compound  space group  system  method  atomic volume [A^3/atom]  experiment
Ge2Sb2S2Te3  Cm, No. 8  -  DFT (r2SCAN)  30  -
hexagonal GeSb4Te7  P-3m1, No. 164  -  r2SCAN+rVV10  32  -
HfSnO4  P21/m, No. 11  -  DFT (PBEsol)  11  -
RbCuMnS2  I-4m2, No. 119  biaxial ε_∥ = +0.5%, (100) plane  DFT (PBEsol)  20  -
ordered InSe0.75S0.25  P3m1, No. 156  -  PBE+D3(BJ)  29  -
ferroelectric LiTaO3  R3c, No. 161  -  DFT (PBEsol)  11  volume 10.57 Å³/atom (293 K, diffraction)
BaSi2  P6/mmm, No. 191  P = 2 GPa  RPBE  25  BaSi2 (P6/mmm) at ambient pressure: volume 26.87 Å³/atom (diffraction)
ScNiO3  P4mm, No. 99  P = 3 GPa  DFT (PBEsol)  10  -
RbPCrO4  Pna21, No. 33  -  PBE+U  16  -
ordered Ge0.25Si0.75  Pmn21, No. 31  biaxial ε_∥ = +1.5%, (010) plane  DFT (PBEsol)  21  -
Au2P3  C2/m, No. 12  -  DFT (r2SCAN)  19  volume 18.77 Å³/atom (diffraction)
ordered Ta0.75Nb0.25C  C2/m, No. 12  biaxial ε_∥ = +2%, (001) plane  PET-OMAD-S (machine-learned potential)  11  -
ordered Zr0.5Ti0.5CoP  P-4m2, No. 115  -  DFT (PBEsol)  14  -
karrooite (MgTi2O5)  Cmcm  +1% biaxial strain in the (100) plane  rigid-ion Morse (force field)  12  unstrained MgTi2O5 (Cmcm): volume 11.37 Å³/atom (diffraction)
BaMg2Sb2  P-3m1  -  DFT (PBE)  33  volume 31.92 Å³/atom (diffraction)
SnSi7  Amm2  -  PET-OMat-S (machine-learned potential)  22  -
BaCdPF  P4/nmm, No. 129  -  WC  21  -
ordered In0.5Ga0.5As0.5Sb0.5  Pmm2, No. 25  biaxial ε_∥ = +0.75%, (001) plane  PET-OMAD-S (machine-learned potential)  29  -
InAg3O2  Pmma, No. 51  -  MACE-MPA-0 (machine-learned potential)  19  -
LiHgSn  P63/mmc, No. 194  -  DFT (PBE)  23  -
beta-WSi2  -  -  DFT (r2SCAN)  13  WSi2 (I4/mmm): volume 13.48 Å³/atom (diffraction)
Mg4Hg2SeSTe4  C2, No. 5  -  DFT (r2SCAN)  31  -
ordered Ta1.5Nb0.5O5  Pm, No. 6  biaxial ε_∥ = +0.8%, (001) plane  DFT (LDA)  14  -
ordered In0.5Ga0.5P0.5As0.5  R3m, No. 160  -  vdW-DF  27  -
Ge2TaAsTe5  P3m1, No. 156  -  optB88-vdW  29  -
Hf2Ti2VSi3  Pm  +1.5% biaxial strain in the (010) plane  DFT (PBE)  17  -
NiSi  P63/mmc, No. 194  atoms initially in the NiAs-type arrangement  BLYP  13  NiSi (Pnma): volume 12.10 Å³/atom (diffraction)
Ag3As  P63/mmc  -  rSCAN  19  -
pyrite-type PtP2  Pa-3  -  PET-OMat-S (machine-learned potential)  16  volume 15.40 Å³/atom (diffraction)
AgZnGaAs2  P2/m, No. 10  -  DFT (PBE)  20  -
ordered TlMg0.5Zn0.5H3  Fm-3m, No. 225  -  DFT (PBEsol)  12  -
In2NAs  P3m1, No. 156  -  DFT (PBE)  22  -